DFT results

| compound | space group | case | functional | bulk modulus [GPa] | experimental value |
|---|---|---|---|---|---|
| Hf3TaTi2N6 | No. 12 | - | PET-OMAD-S (machine-learned potential) | 280 | - |
| Ga3P2As | No. 44 | lattice fixed to that of In3P2As | PET-MAD-S 1.6 (machine-learned potential) | 24 | - |
| A15 V3Si | Pm-3n | - | PBEsol | 208 | bulk modulus 176 GPa (300 K) |
| HfSnSi2O8 | No. 47 | - | MACE-MPA-0 (machine-learned potential) | 207 | - |